NiPd2In (F-43m, cubic), at 4 GPa by DFT-PBE → calculated VBM–CBM gap 0.00 eV
cubic perovskite caesium calcium fluoride by DFT-PBEsol → ΔEf -3.49 eV/atom
rhombohedral LaAlO3 (R-3c), at 2 GPa by DFT-r2SCAN → average volume per atom 10.8 Å³/atom [experiment: LaAlO3 (R-3c) at ambient pressure: volume 10.85 Å³/atom (diffraction)]
CuSe3 (P4/mmm) by DFT-PBEsol → average volume per atom 20.9 Å³/atom
cubic barium zirconium oxide (Pm-3m, cubic), +2% biaxial strain in the (110) plane by DFT-r2SCAN → calculated VBM–CBM gap 3.55 eV [experiment: unstrained BaZrO3 (cubic perovskite, Pm-3m): band gap 4.76 eV (UV-visible transmittance)]
H2SeO4 (P2_12_12_1, orthorhombic) by rev-vdW-DF2 (remark: doubtful) → hole effective mass mh* harmonically averaged over directions 4.928 m₀
Mg2In2O5 (P6_3/mmc, hexagonal) by DFT-PBE → c33 192.3 GPa, c44 45.13 GPa, isotropic Poisson ratio (VRH) 0.345, longitudinal sound speed in the polycrystalline material 6.122 km s⁻¹, aggregate shear-wave velocity VS 2.979 km s⁻¹, elastic Debye temperature θD 419.6 K
ScGaO3 (C2/m), -1% uniaxial strain along [100] by PET-OMat-S+D3(BJ) (machine-learned potential) → average volume per atom 11.9 Å³/atom
BaTiV2O8 (I-4m2, tetragonal) by SevenNet-l3i5 (machine-learned potential) (remark: without LO-TO splitting) → highest phonon wavenumber at q = 0 (without LO–TO splitting) 869 cm-1
Ag3CuI4 (R-3m) by DFT-PBE → calculated smallest valence-to-conduction band gap at the same k-point 0.291 eV
TaMo5N6 (P3m1) by MACE-MPA-0 (machine-learned potential) (remark: without LO-TO splitting) → highest phonon wavenumber at q = 0 (without LO–TO splitting) 550 cm-1
PbS (P63/mmc) by MACE-MPA-0 (machine-learned potential) → average volume per atom 27.6 Å³/atom [experiment: PbS (Fm-3m): volume 25.91 Å³/atom (150 K, diffraction)]
monoclinic Li2MnO3, +3% biaxial strain in the (001) plane by mBJ (remark: doubtful: the k-points may have missed a band edge, or a crossing of bands) → effective mass of electrons 4.45 m₀
natroxalate (NaCO2), +0.5% uniaxial strain along [010] by HSE06@PBE → calculated smallest valence-to-conduction band gap at the same k-point 5.227 eV
In2Ga2As3Sb (Amm2) by DFT-PBE → lattice parameter a 4.310 Å, lattice parameter b 8.577 Å, c 12.23 Å, density 5.257 g cm⁻³, mean nearest-neighbour distance 2.584 Å
CuZr (Pm-3m, cubic), +0.5% uniaxial strain along [110] by EAM (force field) → energy difference ΔE with respect to the unstrained lattice 0.213 meV per atom, uniaxial stress σ (positive in tension) 0.812 GPa